BaPb2As2O8 (P1), -2% biaxial strain in the (010) plane / GGA-PBEsol / lattice constant a: 5.493 Å / lattice constant b: 5.815 Å / lattice constant c: 7.464 Å / density: 7.049 g/cm³ / mean distance to the nearest neighbour: 1.884 Å / shortest distance from Pb to its first shell of neighbours: 2.341 Å
RbAlO2 (Pna21) / GGA-PBE / lattice constant a: 5.689 Å / lattice constant b: 7.959 Å / lattice constant c: 5.701 Å / density: 3.717 g/cm³ / mean distance to the nearest neighbour: 2.067 Å / shortest distance from Rb to its first shell of neighbours: 2.950 Å
intermetallic Co<sub>3</sub>Pd (P-6m2, No. 187) / GGA-PBEsol / lattice constant a: 2.563 Å / lattice constant c: 8.146 Å / density: 10.15 g/cm³ / mean distance to the nearest neighbour: 2.453 Å
nickel platinum silicide NiPtSi<sub>2</sub> (P2<sub>1</sub>, No. 4), under 12 GPa pressure / GGA-PBEsol / lattice constant a: 4.261 Å / lattice constant b: 4.952 Å / lattice constant c: 4.642 Å / density: 10.51 g/cm³ / mean distance to the nearest neighbour: 2.303 Å / mean distance from the Pt site to its 13 nearest neighbours: 2.690 Å
strontium cadmium iridium oxide Sr<sub>3</sub>CdIrO<sub>6</sub> (R-3c, No. 167) / LDA / lattice constant a: 9.409 Å / lattice constant c: 11.58 Å / density: 7.446 g/cm³ / mean distance to the nearest neighbour: 2.160 Å / shortest distance from O to its first shell of neighbours: 2.002 Å / longest distance from O to its first shell of neighbours: 2.002 Å [measured: a = 9.657 Å (powder)]
W3MoS7Se (P3m1) / PBE+D3(BJ) / lattice constant a: 3.168 Å / lattice constant c: 24.40 Å / density: 7.447 g/cm³ / mean distance to the nearest neighbour: 2.417 Å
B2 NiAl (Pm-3m) / GGA-PBE / lattice constant a: 2.895 Å / density: 5.862 g/cm³ / mean distance to the nearest neighbour: 2.507 Å [measured: a = 2.89 Å (β, CsCl type, 298 K), density 5.9 g/cm³ (298 K)]
ordered Hf<sub>0.5</sub>Zr<sub>0.5</sub>Cl<sub>4</sub> (P2, No. 3), under 8 GPa pressure / PBE+D3(BJ) / lattice constant a: 5.814 Å / lattice constant b: 6.662 Å / lattice constant c: 5.763 Å / density: 4.349 g/cm³ / mean distance to the nearest neighbour: 2.354 Å / shortest distance from Zr to its first shell of neighbours: 2.291 Å
intermetallic Co<sub>3</sub>Ni (P2/m, No. 10), +0.5% uniaxial strain parallel to [001] / GGA-PBEsol / lattice constant a: 4.256 Å / lattice constant b: 2.447 Å / lattice constant c: 7.969 Å / density: 9.426 g/cm³ / mean distance to the nearest neighbour: 2.429 Å / shortest distance from Ni to its first shell of neighbours: 2.436 Å
NaCuO (I4/mmm), -1.2% biaxial strain in the (001) plane / GGA-PBE / lattice constant a: 8.783 Å / lattice constant c: 4.791 Å / density: 3.685 g/cm³ / mean distance to the nearest neighbour: 2.015 Å / shortest distance from Na to its first shell of neighbours: 2.365 Å / longest distance from Na to its first shell of neighbours: 2.408 Å [measured: unstrained NaCuO (I4/mmm): a = 8.861, c = 4.666 Å (diffraction)]
HfTiB2 (Pmc21), -3% biaxial strain in the (001) plane / GGA-PBEsol / lattice constant a: 3.028 Å / lattice constant b: 4.595 Å / lattice constant c: 6.386 Å / density: 9.268 g/cm³ / mean distance to the nearest neighbour: 2.087 Å / shortest distance from Hf to its first shell of neighbours: 2.417 Å
MoSTe (Cm, No. 8), +4.5% uniaxial strain parallel to [001] / PBE+D3(BJ) / lattice constant a: 13.35 Å / lattice constant b: 3.301 Å / lattice constant c: 5.983 Å / density: 6.584 g/cm³ / mean distance to the nearest neighbour: 2.512 Å / shortest distance from S to its first shell of neighbours: 2.413 Å
TiGeO<sub>4</sub> (P2<sub>1</sub>/c, No. 14), -3% uniaxial strain parallel to [100] / GGA-PBEsol / lattice constant a: 5.223 Å / lattice constant b: 4.574 Å / lattice constant c: 5.313 Å / density: 5.210 g/cm³ / mean distance to the nearest neighbour: 1.892 Å / shortest distance from O to its first shell of neighbours: 1.868 Å
ordered Si<sub>0.5</sub>Sn<sub>0.5</sub> (Pmma, No. 51), under biaxial strain of -0.75% in the (001) plane / GGA-PBE / lattice constant a: 4.179 Å / lattice constant b: 4.268 Å / lattice constant c: 6.160 Å / density: 4.437 g/cm³ / mean distance to the nearest neighbour: 2.533 Å / shortest distance from Sn to its first shell of neighbours: 2.618 Å
α-quartz GeO<sub>2</sub> (P3<sub>2</sub>21, No. 154) / GGA-PBEsol / lattice constant a: 4.987 Å / lattice constant c: 5.692 Å / density: 4.252 g/cm³ / mean distance to the nearest neighbour: 1.754 Å / shortest distance from Ge to another atom: 1.754 Å [measured: a = 4.972, c = 5.684 Å (trigonal, C8 type), density 4.25 g/cm³ (hexagonal, 298 K)]
Ni2Cr3CGe3 (P63/mcm) / GGA-PBE / lattice constant a: 6.971 Å / lattice constant c: 5.060 Å
B2 AlRu, under biaxial strain of +1.5% in the (111) plane / GGA-PBEsol / lattice constant a: 2.997 Å / density: 7.902 g/cm³ / mean distance to the nearest neighbour: 2.554 Å / shortest distance from Al to its first shell of neighbours: 2.554 Å / longest distance from Al to its first shell of neighbours: 2.609 Å / strain normal to the (111) plane: -0.889 % [measured: unstrained AlRu (Pm-3m): a = 2.992 Å (quoted from Fleischer et al.); unstrained AlRu (B2, Pm-3m): density 7.95 g/cm³]
ordered PtSSe<sub>0.5</sub>Te<sub>0.5</sub> (Cm, No. 8) / PBE+D3(BJ) / lattice constant a: 11.68 Å / lattice constant b: 3.748 Å / lattice constant c: 11.69 Å / density: 9.288 g/cm³ / mean distance to the nearest neighbour: 2.472 Å / β of the conventional cell: 112.6 °
ordered Zr<sub>0.5</sub>Ti<sub>0.5</sub>NbN<sub>2</sub> (C2/m, No. 12), +1% uniaxial strain parallel to [100] / GGA-PBE / lattice constant a: 10.50 Å / lattice constant b: 3.116 Å / lattice constant c: 5.407 Å / density: 7.245 g/cm³ / mean distance to the nearest neighbour: 2.173 Å / shortest distance from Ti to its first shell of neighbours: 2.144 Å
intermetallic Lu<sub>2</sub>AgTl (Fm-3m, No. 225) / GGA-PBEsol / lattice constant a: 7.174 Å / density: 11.91 g/cm³ / mean distance to the nearest neighbour: 3.106 Å / shortest distance from Tl to its first shell of neighbours: 3.106 Å / longest distance from Tl to its first shell of neighbours: 3.106 Å
ordered In<sub>0.8</sub>Ga<sub>0.2</sub>As<sub>0.4</sub>Sb<sub>0.6</sub> (R3m, No. 160) / GGA-PBE / lattice constant a: 4.516 Å / lattice constant c: 55.36 Å / density: 5.319 g/cm³ / mean distance to the nearest neighbour: 2.728 Å / shortest distance from Sb to its first shell of neighbours: 2.706 Å / longest distance from Sb to its first shell of neighbours: 2.866 Å
intermetallic Ru<sub>2</sub>PtAg (P3m1, No. 156), under biaxial strain of +1.5% in the (0001) plane / r²SCAN / lattice constant a: 2.788 Å / lattice constant c: 26.99 Å / density: 13.85 g/cm³ / mean distance to the nearest neighbour: 2.681 Å / shortest distance from Ag to its first shell of neighbours: 2.788 Å / longest distance from Ag to its first shell of neighbours: 2.906 Å
indium aluminum phosphide In<sub>5</sub>AlP<sub>6</sub> (P-4m2, No. 115), +2.4% uniaxial strain parallel to [001] / GGA-PBE / lattice constant a: 4.123 Å / lattice constant c: 18.07 Å / density: 4.253 g/cm³ / mean distance to the nearest neighbour: 2.541 Å / shortest distance from In to its first shell of neighbours: 2.576 Å / longest distance from In to its first shell of neighbours: 2.586 Å
Cr<sub>2</sub>Nb<sub>2</sub>CN (P4mm, No. 99) / GGA-PBEsol / lattice constant a: 3.037 Å / lattice constant c: 7.214 Å / density: 7.882 g/cm³ / mean distance to the nearest neighbour: 2.041 Å
ordered PbZr<sub>0.5</sub>Ti<sub>0.5</sub>O<sub>3</sub> (I4mm, No. 107), +1% uniaxial strain parallel to [001] / GGA-PBE / lattice constant a: 5.688 Å / lattice constant c: 8.747 Å / density: 7.621 g/cm³ / mean distance to the nearest neighbour: 2.049 Å / shortest distance from Ti to its first shell of neighbours: 1.798 Å / longest distance from Ti to its first shell of neighbours: 1.991 Å
ordered KTa<sub>0.5</sub>Nb<sub>0.5</sub>O<sub>3</sub> (P4/mmm, No. 123), -1.2% uniaxial strain parallel to [001] / GGA-PBE / lattice constant a: 4.033 Å / lattice constant c: 7.955 Å / density: 5.750 g/cm³ / mean distance to the nearest neighbour: 2.167 Å / shortest distance from Nb to its first shell of neighbours: 1.988 Å / longest distance from Nb to its first shell of neighbours: 2.017 Å
titanium oxide TiO<sub>2</sub> (P6<sub>2</sub>22, No. 180), under biaxial strain of -1.5% in the (11-20) plane / GGA-PBEsol / lattice constant a: 5.677 Å / lattice constant c: 6.181 Å / density: 2.268 g/cm³ / mean distance to the nearest neighbour: 1.803 Å / shortest distance from O to its first shell of neighbours: 1.801 Å / longest distance from O to its first shell of neighbours: 1.809 Å [measured: unstrained TiO2 (rutile, P42/mnm): density 4.25 g/cm³ (from X-ray cell)]
VHf<sub>3</sub>C<sub>2</sub>N<sub>2</sub> (R3m, No. 160) / r²SCAN / lattice constant a: 3.192 Å / lattice constant c: 30.57 Å / density: 11.79 g/cm³ / mean distance to the nearest neighbour: 2.197 Å
W<sub>3</sub>NbS<sub>2</sub>Se<sub>6</sub> (Cm, No. 8), under biaxial strain of +0.8% in the (001) plane / PBE+D3(BJ) / lattice constant a: 25.89 Å / lattice constant b: 3.311 Å / lattice constant c: 5.674 Å / density: 8.283 g/cm³ / mean distance to the nearest neighbour: 2.482 Å / shortest distance from S to its first shell of neighbours: 2.410 Å
Zr<sub>2</sub>Sr<sub>2</sub>P<sub>3</sub>Cl<sub>3</sub> (Amm2, No. 38) / GGA-PBE / lattice constant a: 6.163 Å / lattice constant b: 6.225 Å / lattice constant c: 13.08 Å / density: 3.686 g/cm³ / mean distance to the nearest neighbour: 2.672 Å
tungsten molybdenum nitride W<sub>5</sub>MoN<sub>6</sub> (Pmm2, No. 25) / GGA-PBE / lattice constant a: 2.866 Å / lattice constant b: 8.723 Å / lattice constant c: 4.983 Å / density: 14.65 g/cm³ / mean distance to the nearest neighbour: 2.171 Å / shortest distance from Mo to its first shell of neighbours: 2.227 Å
WTeS6 (R-3) / GGA-PBE / lattice constant a: 6.761 Å / lattice constant c: 13.19 Å / density: 4.807 g/cm³ / mean distance to the nearest neighbour: 2.257 Å